Computed values

Compound & Space group & System & Method & Remark & Result & lab value \\
\hline
monoclinic disodium octaborate & P21/c & - & HSE06+D3 & - & calculated bandgap energy 7.4 eV & - \\
rhombohedral boron carbide & - & - & B3LYP & of the electrons alone, at long wavelengths & optical index n 2.67; optical anisotropy Δn 0.261 & refractive index = 3.231 (trigonal, at 589 nm) \\
wolframite-type nickel tungstate & - & - & PBE+U & - & average volume per atom 11 Å3/atom & volume = 10.65 Å³/atom (diffraction) \\
monoclinic strontium aluminate & - & - & PBE+D3 & - & lattice parameter a 5.182 Å; length of lattice vector b 8.825 Å; c-axis length 8.440 Å; unit-cell angle β 93.57 ° & a = 8.444, b = 8.822, c = 5.16 Å (298 K, powder diffraction, on the paper's own axes) \\
trogtalite (cobalt diselenide) & - & - & r2SCAN+D3 & - & m_spin(Co) 1.09 μB & - \\
rutile-type nickel fluoride & - & - & vdW-DF3-opt2 & - & m_spin(Ni) 1.58 μB & ordered moment = 2 μB (tetragonal, for Ni, 23 K) \\
CeCu2Si2 & I4/mmm & - & vdW-DF-cx & - & total magnetic moment per atom 0.0 μB per atom & - \\
galenobismutite (PbBi2S4) & - & - & PBE0 & it relaxed far from the starting structure & ΔHf -0.4 eV atom⁻¹ & - \\
monoclinic erbium chloride & C2/m & - & optB88-vdW & - & lattice parameter a 6.763 Å; length of lattice vector b 11.673 Å; c-axis length 6.325 Å; unit-cell angle β 110.90 ° & - \\
FeB-type YNi & - & - & r2SCAN0 & - & average volume per atom 20 Å3/atom & volume = 20.34 Å³/atom (diffraction) \\
antifluorite rubidium sulfide & - & - & r²SCAN & - & calculated bandgap energy 2.3 eV & - \\
spinel CdIn2O4 & Fd-3m & on the r2SCAN structure & HISS & - & calculated lowest direct bandgap 3.54 eV & - \\
smithsonite (ZnCO3) & R-3c & - & RPBE & - & shear modulus (isotropic average) 38.8 GPa; polycrystalline elastic modulus E 103 GPa; polycrystalline Poisson's ratio ν 0.325; elastic stiffness constant C11 191 GPa; elastic stiffness constant C12 94.8 GPa; elastic stiffness constant C13 53.9 GPa & - \\
B2 YAu & Pm-3m & - & MACE-MPA-0 (a learned potential that was trained on PBE), at its own relaxed structure and not DFT's & - & ΔHf -0.9 eV atom⁻¹ & - \\
orthorhombic Cs2AgVS4 & Fddd & geometry optimized at the r²SCAN+rVV10 level & G0W0 and the Bethe-Salpeter equation, for the lowest exciton, which may be dark or indirect & estimated for the indirect exciton, with the direct one at 1.82 eV & calculated optical (excitonic) gap 1.66 eV & - \\
orthorhombic CsYHgSe3 & Cmcm & - & HSE06 & - & calculated bandgap energy 2.3 eV & band gap = 2.54 eV (orthorhombic, single crystal, (001) face, measured on (001) crystal face) \\
orthorhombic CsCdAuS2 & Cmme & - & BLYP & - & ΔHf -0.8 eV atom⁻¹ & - \\
cubic Laves phase ZrMo2 & - & - & B3LYP & - & shear modulus (isotropic average) 55.2 GPa; polycrystalline elastic modulus E 151 GPa; polycrystalline Poisson's ratio ν 0.370; elastic stiffness constant C11 252 GPa; elastic stiffness constant C12 164 GPa; elastic stiffness constant C13 164 GPa & shear modulus = 66.1 GPa (longitudinal and transverse sound velocities) \\
delta-tungsten carbide & - & - & HSE06 & - & average volume per atom 10 Å3/atom & volume = 10.38 Å³/atom (300 K, diffraction) \\
cubic neodymium hexaboride & Pm-3m & - & PBEsol & 4f levels left out & calculated bandgap energy 0.0 eV & - \\
hexagonal bismuth tellurochloride & P63mc & - & HSE06 & - & lattice parameter a 4.276 Å; c-axis length 13.685 Å & a = 4.245, c = 12.399 Å (hexagonal layered low-pressure phase, single crystal, single-crystal XRD) \\
cubic RbBi2 & Fd-3m & - & optB86b-vdW & - & ΔHf -0.4 eV atom⁻¹ & - \\
B2 MgAg & - & - & MS2 & - & bulk modulus 73 GPa & bulk modulus = 66 GPa \\
orthorhombic bixbyite manganese(III) oxide & - & - & PBE+U & - & total magnetic moment per atom 1.6 μB per atom & - \\
tetragonal copper cobalt tin sulfide & I-42m & with r2SCAN cell and atomic positions & HISS & - & calculated bandgap energy 2.0 eV & - \\
wurtzite silver iodide & - & - & HSE06, corrected for spin-orbit coupling & - & ΔHf -0.4 eV atom⁻¹ & formation enthalpy = -62 kJ/mol (hexagonal, 298 K) \\
galena (lead sulfide) & Fm-3m & geometry optimized at the r²SCAN+rVV10 level & G₀W₀@r2SCAN, plus r2SCAN's shift by spin-orbit coupling & - & calculated bandgap energy 0.4 eV & band gap = 0.41 eV (bulk) \\
orthorhombic cobalt monoboride & Pnma & - & HSE06+D3 & - & lattice parameter a 4.991 Å; length of lattice vector b 3.023 Å; c-axis length 3.824 Å & a = 5.247, b = 3.045, c = 3.954 Å (Guinier powder XRD, on the paper's own axes) \\
filled skutterudite CeRu4Sb12 & - & - & PBE+D3 & - & average volume per atom 23 Å3/atom & - \\
tetragonal gadolinium vanadate & I41/amd & - & r2SCAN0 & - & calculated lowest direct bandgap 5.72 eV & - \\
CdI2-type germanium diiodide & - & - & HSE06, corrected for spin-orbit coupling & - & calculated bandgap energy 2.5 eV & band gap = 2.59 eV (optical measurement) \\
manganese aluminate spinel & Fd-3m & - & LAK & - & ΔHf -2.9 eV atom⁻¹ & formation enthalpy = -501.4 kcal/mol (spinel, 298 K) \\